Computed values

CoRh (space group Pm, no. 6) was studied in DFT (r2SCAN), where its net magnetization equals 1.3 μB/atom.
Within revPBE, Hg2Mg2Se3Te (space group Cm, no. 8) is found to have a formation energy per atom of -0.7 eV per atom.
VTaSe5 (space group Pm, no. 6) (+2% (001) biaxial strain) was studied in PBE+D3(BJ), where its calculated minimum direct band gap equals 0.489 eV.
When unstrained Sr3P2O8 (R-3m) is measured, the volume is 12.76 Å³/atom (diffraction). α-Sr3P2O8 (space group R-3m, no. 166) (+2% strain applied along the [11-20] axis) was studied in DFT (PBEsol), where its volume per atom equals 13 Å^3/atom.
Within DFT (PBEsol), Hf2CaPbO6 (space group P4/mmm, no. 123) is found to have a formation energy per atom of -2.9 eV per atom.
Within PBEsol+U, CuLiS (space group F-43m, no. 216) is found to have a volume per atom of 14 Å^3/atom.
Experiment gives unstrained LiNbO3 (R-3c) a volume of 10.29 Å³/atom (diffraction). Within DFT (PBEsol), paraelectric LiNbO3 (space group R-3c) (+1% uniaxial strain along [1-100]) is found to have a volume per atom of 11 Å^3/atom.
TaScO4 (space group Pnc2, no. 30) (-1.6% strain applied along the [001] axis) was studied in DFT (r2SCAN), where its strain-induced change in total energy equals 1.724 meV/atom and its axial stress under uniaxial loading (tensile positive) equals -2.960 GPa.